Computed values

| compound | symmetry | system | theory | remark | result | experimental value |
|---|---|---|---|---|---|---|
| ThFe2CSi | Cmcm, no. 63 | neutral vacancy on the Th sublattice, 30-atom cell | r2SCAN | doubtful | mean density of states in a window of roughly ±0.4 eV centred on EF 0.567 states/eV per atom; spin polarization near the Fermi level -5.88 %; total magnetization of the cell 1.505 Bohr magnetons; maximum local spin moment 2.009 Bohr magnetons | - |
| IrPtSi2 | Pmn21 | - | LDA | - | lattice constant a 3.534 Å; cell parameter along the b axis 5.409 Å; lattice parameter c 6.003 Å; ρ_calc 12.83 g cm⁻³; mean nearest-neighbor separation 2.395 Å; minimum interatomic distance 2.394 Å | - |
| Sc3InN4 | Cmmm | neutral Sc vacancy (site 1 of 2), 32-atom cell | LDA | - | calculated maximum gap around the Fermi energy 0.769 eV; calculated HOMO-LUMO gap 0.000 eV | - |
| NaSrP(10-10) | P-62m, no. 189 | 20.0 Å film | PBEsol | - | EA 2.09 eV | - |
| TiNbCN | R3m, no. 160 | neutral vacancy on the Nb sublattice, 28-atom cell, from the pure elements | PBEsol | - | E_form 3.76 eV | - |
| Cd3SSe2 | I-4m2 | (100) surface, 8.6 Å film | HSE06@PBE | - | EA 4.14 eV | - |
| Mo2Ni3P(10-10) | P6_3/mmc, no. 194 | 4.1 Å film | PBEsol | - | mean nearest-neighbor separation 2.318 Å; slab thickness d between the centres of the outermost atoms 2.545 Å; minimum interatomic distance 2.230 Å | - |
| Sr3Ca4La | Im-3m, no. 229 | - | PBEsol | - | ρ_calc 2.715 g cm⁻³; mean nearest-neighbor separation 3.822 Å; lattice constant a 8.826 Å; average distance from Sr to its 8 nearest neighbors 3.822 Å; average distance from La to its 8 nearest neighbors 3.822 Å | - |
| SnGe2SeTe2(11-20) | P3m1, no. 156 | 4.2 Å film | PBEsol | - | surface energy γ 0.27 J/m^2 | - |
| Sn3GeS8 | P2/m | - | r²SCAN+D3(BJ) | - | atomic volume 22.2 Å³ per atom | - |
| MgCdZnO3 | P3m1 | Cu substituting for Zn (site 1 of 2), 25% Cu | HSEsol | doubtful | total magnetization of the cell 1.006 Bohr magnetons; maximum local spin moment 0.784 Bohr magnetons | - |
| ordered CrSiTe0.5S2.5 | - | sheet | PBE | not the ground state; doubtful | maximum local spin moment 2.770 Bohr magnetons | - |
| tetrataenite (NiFe) | - | (101) slab, 12.3 Å film | PBE | - | surface energy γ 2.14 J/m^2 | - |
| Ba2LaTaO6 | C2/m | (010) surface, 12.1 Å film | r2SCAN | doubtful: it includes the strain energy of another functional's geometry | surface energy γ 1.16 J/m^2 | - |
| Sb2Te3(010) | Immm, no. 71 | 6.2 Å film | PBEsol | doubtful | mean density of states in a window of roughly ±0.2 eV centred on EF 0.476 states/eV per atom | - |
| ordered Sn0.5Ge0.5S | Pmc2_1, no. 26 | - | r2SCAN | doubtful | electron band mass 0.35 m_0 | - |
| beta-Mn2V2O7 | C2/m | neutral O vacancy (2-fold site), 33-atom cell | SCAN | - | total magnetization of the cell 32 Bohr magnetons; maximum local spin moment 4.373 Bohr magnetons | - |
| orthorhombic PtSi(001) | Pnma, no. 62 | 11.8 Å film | PBEsol | - | calculated E_gap 0.00 eV | bulk PtSi (B31, Pnma): band gap 0 eV (a metal, no gap) |
| Ru5Si3 | Pbam, no. 55 | - | LDA | - | lattice constant a 5.184 Å; cell parameter along the b axis 9.729 Å; lattice parameter c 3.995 Å; ρ_calc 9.719 g cm⁻³; mean nearest-neighbor separation 2.411 Å; minimum interatomic distance 2.359 Å | - |
| ordered Ge1.5Si1.5N4 | Imm2, no. 44 | S on the N site (site 4 of 4), 1 in 16 | MACE-MPA-0 (machine-learned potential) | - | energy of substitution 3.64 eV | - |
| AgCdSb | F-43m, no. 216 | - | MACE-MPA-0 (machine-learned potential) | - | atomic volume 24.8 Å³ per atom | - |
| Cu3PSe4 | Pmn21 | neutral Se vacancy (site 3 of 3), 32-atom cell, from the pure elements | PBEsol | - | E_form 1.56 eV | - |
| CuSn4AuBi4 | C2, no. 5 | - | PBE | without LO-TO splitting | ω_max(Γ) 134 cm^-1 | - |
| Zn2SSe | P-4m2 | neutral Li interstitial, 32-atom cell, from the pure elements | MACE-MPA-0+D3(BJ) (machine-learned potential) | - | E_form -0.65 eV | - |
| MnPSe3 | R-3 | sheet, 1 layer | LDA | not the ground state | total magnetic moment per atom 0.92 μB per atom | - |
| ordered CdS0.25Se0.25Te0.5 | Pmm2, no. 25 | - | PBEsol | - | electron band mass 0.05 m_0 | - |
| LaLuO3(11-20) | P3m1, no. 156 | 3.8 Å film | LAK | - | EA 1.57 eV | - |
| Mo3VS7Se | Cm | neutral S vacancy (site 4 of 7), 24-atom cell, from the pure elements | LDA | doubtful: it includes the strain energy of another functional's geometry | E_form 3.57 eV | - |
| bcc Au | - | - | PET-MAD-S 1.6 (machine-learned potential) | - | atomic volume 17.8 Å³ per atom | Au (Fm-3m): volume 16.88 Å³/atom (293 K, diffraction) |
| ScB2 | - | (11-20) film, about 11 Å thick, with Hf for the outermost Sc | PBEsol | - | mean density of states in a window of roughly ±0.2 eV centred on EF 0.417 states/eV per atom | - |
| Ti5Nb | Cm | (010) surface, 5.7 Å film | PBE | - | WF 3.41 eV | - |
| HfOTe(11-20) | P3m1, no. 156 | 7.1 Å film | PBEsol | - | surface energy γ 0.44 J/m^2 | - |